Simulation summary

cubic BaO<sub>3</sub>Sn (Pm-3m), +2.4% equibiaxial strain in (110)
functional: rigid-ion Morse (force field)
minimum optical phonon frequency ω<sub>min</sub> at the Γ point (imaginary modes negative): 123.8 cm⁻¹

Cl<sub>4</sub>Li<sub>2</sub>Mn (Fmmm), biaxially strained by +3% in the (001) plane, cell otherwise fixed
functional: PBEsol
magnetization M: 0.0 μB per atom

AlGa<sub>5</sub>N<sub>6</sub> (P31m)
functional: PBE
minimum optical phonon frequency ω<sub>min</sub> at the Γ point (imaginary modes negative): 144.2 cm⁻¹
orientationally averaged electronic relative permittivity ε<sub>r</sub>,∞: 5.662
long-wavelength refractive index n<sub>∞</sub> averaged over polarisation directions: 2.379
Δn (n<sub>e</sub> − n<sub>o</sub>): 0.039

AlGa<sub>2</sub>InP<sub>4</sub> (Pm), -2% uniaxial deformation along [001]
functional: MACE-MPA-0 (machine-learned potential)
cell volume per atom: 22 Å³/atom

LaPtInSi2 (Pmm2), +2% uniaxial strain along [100]
functional: PET-OMat-S (machine-learned potential)
cell volume per atom: 21 Å³/atom

NiPdPt<sub>2</sub>Si<sub>4</sub> (Pm), +1.2% equibiaxial strain in (100)
functional: MACE-MPA-0 (machine-learned potential)
strain-induced change in total energy: 3.355 meV atom⁻¹
average in-plane stress (tensile positive): 3.058 GPa

Al<sub>3</sub>N<sub>8</sub>Ta<sub>3</sub> (Pm)
functional: PBE
remark: doubtful: it includes the strain energy of another functional's geometry
E<sub>form</sub>: -1.0 eV per atom

AlGa<sub>3</sub>N<sub>4</sub> (Pm), -0.75% equibiaxial strain in (001)
functional: PET-OMAD-S (machine-learned potential)
cell volume per atom: 11 Å³/atom

Fe2PtPdNi2 (P2/m), +0.75% shear strain between [001] and [010]
functional: PBE
density of electronic states g(E) within roughly 0.2 eV on either side of the Fermi level: 0.865 states/eV per atom
DOS spin polarization near E<sub>F</sub>: -57.91 %
largest on-site spin moment: 2.901 μB
strain-induced change in total energy: 0.141 meV atom⁻¹
σ<sub>shear</sub>: 0.466 GPa

Ge<sub>2</sub>Sc<sub>2</sub>Te<sub>5</sub> (P-3m1)
functional: rev-vdW-DF2
E<sub>form</sub>: -0.7 eV per atom

O<sub>5</sub>Sc<sub>2</sub>Zr (Cmc2<sub>1</sub>)
functional: rigid-ion Morse (force field)
cell volume per atom: 14 Å³/atom

MoW (Cmmm)
functional: LDA
remark: without LO-TO splitting
ω<sub>max</sub>(Γ): 255 cm⁻¹

GeO<sub>6</sub>SnZn<sub>2</sub> (R3), +0.75% equibiaxial strain in (10-10)
functional: AM05
theoretical electronic band gap: 1.4 eV

AsLi<sub>3</sub>O<sub>4</sub> (I4/mmm)
functional: r2SCAN
effective mass of electrons: 0.98 m₀

FeNi<sub>6</sub>Pt (Pmm2)
functional: r2SCAN
magnetization M: 1.0 μB per atom

InN<sub>3</sub>ScY (Cmcm)
functional: PBEsol
cell volume per atom: 13 Å³/atom

GeO<sub>8</sub>Si<sub>3</sub> (C2)
functional: PBE+D3
cell volume per atom: 14 Å³/atom

CoCuTe<sub>3</sub> (C2/m), -1% equibiaxial strain in (001)
functional: rev-vdW-DF2
first-shell Co bond distance (max.): 2.563 Å
strain perpendicular to the (001) plane: 1.221 %

NaTlO (P63mc), -0.5% biaxial strain in the (0001) plane
functional: PET-OMat-S (machine-learned potential)
strain-induced change in total energy: 0.262 meV atom⁻¹
average in-plane stress (tensile positive): -0.399 GPa

BaPt<sub>2</sub>S<sub>3</sub> (P4<sub>1</sub>2<sub>1</sub>2), -0.8% equibiaxial strain in (001)
functional: PET-OMAD-S (machine-learned potential)
cell volume per atom: 23 Å³/atom
observed: unstrained BaPt2S3 (P41212): volume 23.55 Å³/atom (diffraction)

Nb<sub>2</sub>O<sub>5</sub> (Cmmm), -1.2% uniaxial deformation along [100]
functional: HSE06@PBE
theoretical E<sub>g</sub> (direct): 4.087 eV
observed: unstrained Nb2O5 (orthorhombic T-phase, Pbam): band gap 3.42 eV (powder, UV-vis spectroscopy)

K2O6IBr (Cm)
functional: MACE-MPA-0 (machine-learned potential)
cell volume per atom: 19 Å³/atom

Cd<sub>3</sub>HgSe<sub>6</sub>Zn<sub>2</sub> (Cm)
functional: r2SCAN
mass per unit volume: 5.884 g/cc
nearest-neighbor distance averaged over all atoms: 2.540 Å
lattice constant a: 15.70 Å
lattice parameter b: 4.216 Å
c: 10.12 Å
angle between the a and c axes of the conventional cell: 105.8 °

AuCuNi<sub>4</sub>Sn<sub>2</sub> (Amm2)
functional: PET-OMat-S (machine-learned potential)
cell volume per atom: 14 Å³/atom

Al<sub>2</sub>GaInO<sub>6</sub> (Cm)
functional: LDA
directionally averaged hole effective mass (harmonic mean): 1.028 m₀

CrHfN<sub>5</sub>Ti<sub>3</sub> (I4mm)
functional: AM05
magnetization M: 0.2 μB per atom

Mo<sub>3</sub>S<sub>4</sub>Se<sub>4</sub>V (P3m1)
functional: PBE+D3(BJ)
cell volume per atom: 18 Å³/atom

LaScO3 (P3m1)
functional: r2SCAN
theoretical E<sub>g</sub> (direct): 4.251 eV
observed: LaScO3 (Pnma): band gap 6.0 eV (onset of optical conductivity)

rhombohedral Al<sub>4</sub>C<sub>3</sub> (R-3m)
functional: PET-MAD-S 1.6 (machine-learned potential)
cell volume per atom: 12 Å³/atom
observed: volume 11.42 Å³/atom (diffraction)

GaN, +4.5% equibiaxial strain in (0001)
functional: LDA
cell volume per atom: 12 Å³/atom
observed: unstrained GaN (P63mc): volume 11.52 Å³/atom (diffraction)

calcite CaCO3 (R-3c)
functional: LDA
remark: doubtful: it includes the strain energy of another functional's geometry
E<sub>form</sub>: -2.5 eV per atom
observed: formation enthalpy -1206.9 kJ/mol (calcite, 298 K)

CGeSi<sub>2</sub> (P-4m2), +1% equibiaxial strain in (001)
functional: PBE
density of electronic states g(E) within roughly 0.2 eV on either side of the Fermi level: 0.176 states/eV per atom
strain-induced change in total energy: 1.338 meV atom⁻¹
average in-plane stress (tensile positive): 1.516 GPa